Computed values

With r2SCAN+rVV10, we obtain for intermetallic LiMg [Imma, no. 74] a net magnetic moment of 0.00 μB per atom.
With r2SCAN+rVV10, we obtain for the (110) facet of gallium phosphide (GaP) a semilocal ionisation energy of 5.50 eV and a semilocal electron affinity of 3.75 eV. Experimentally, it has an ionisation energy of 6.01 eV ((110) face) and an electron affinity of 3.74 eV ((110) face, photoemission ionisation energy less the band gap).
Calculations on CaMg2F6 [P42/mnm] with r²SCAN yield a density of 3.02 g/cm³ and a cohesive energy of 5.12 eV/atom.
With r2SCAN+rVV10, we obtain for titanium tin sulfide (Ti3Sn5S12) [Pm, no. 6] a volume of 22.1 Å³ per atom.
Calculations on the (01-12) surface of LiTaTeO6 [R3] with r²SCAN (remark: may be polar) yield a surface energy of 1.40 J/m².
Calculations on Bi8ReAs7S24 [P1] with r2SCAN+rVV10 yield a bulk modulus of 27 GPa.
Calculations on the (100) facet of nickel palladium antimonide (NiPdSb6) [C2/m, no. 12] (non-spin-polarized) with r2SCAN+rVV10 yield a surface energy of 0.68 J/m².
With r²SCAN, we obtain for the (010) facet of zirconium nitride (Zr5N2) [C2/c, no. 15] a work function of 3.41 eV.